Computed values

| compound | space group | case | expt. | method | remark | result |
|---|---|---|---|---|---|---|
| B20-type RhGe(001) slab | - | 7.3-Å-thick slab | - | PBE | doubtful: it includes the strain energy of another functional's geometry | surface energy 1.06 J/m2 |
| tetragonal ZnGeSb₂ | P4̄m2, #115 | 2D sheet, 3 ML | - | vdW-DF-cx | - | density of states within about 0.2 eV of the Fermi level 0.352 states/eV per atom |
| Mn2Fe3Ni7 | Fmmm | - | - | PBEsol | doubtful: it relaxed to a cell whose proportions differ from the given one's by over 8% | formation energy -0.01 eV/atom |
| Ge2TeS | Pm | - | - | PBEsol | doubtful | calculated band gap 0.00 eV |
| tetragonal NbCrO₄(100) slab | I4̄m2, #119 | 3.9-Å-thick slab | - | AM05 | doubtful: it includes the strain energy of another functional's geometry | surface energy 0.62 J/m2 |
| monoclinic PbCaF₄(010) slab | P2₁/m, #11 | 3.8-Å-thick slab | - | PBEsol+D3 | doubtful: it includes the strain energy of another functional's geometry | surface energy 0.50 J/m2 |
| trigonal NbWS₃Te | P3m1, #156 | Nb-site Ta, 1 out of 4 | - | PBE+D3(BJ) | - | lattice constant a 3.229 Å; lattice constant c 12.76 Å; mean distance from the doped site to its 3 nearest neighbours 2.406 Å; change in volume per atom 0.059 % |
| ZrSiC2 | P3m1 | (11-20) surface, 8.2 Å film | - | PBEsol | - | mean distance to the nearest neighbour 1.955 Å; distance between the film's outermost nuclei 6.724 Å; shortest distance between two atoms 1.764 Å |
| rhombohedral Bi₂GaIn(112̄0) slab | R3̄m, #166 | 4.3-Å-thick slab | - | PBE | - | work function 4.28 eV |
| β-Ga2O3 | C2/m | - | volume = 10.44 Å³/atom (273 K, diffraction) | MACE-MPA-0 (machine-learned potential) | - | volume 10.9 Å³/atom |
| tetragonal Pd₄SiGe₃ | I4mm, #107 | - | - | r²SCAN | - | formation energy -0.37 eV/atom |
| orthorhombic Al₃CoTaTi(010) slab | Amm2, #38 | 3.7-Å-thick slab | - | r²SCAN | - | work function 3.55 eV |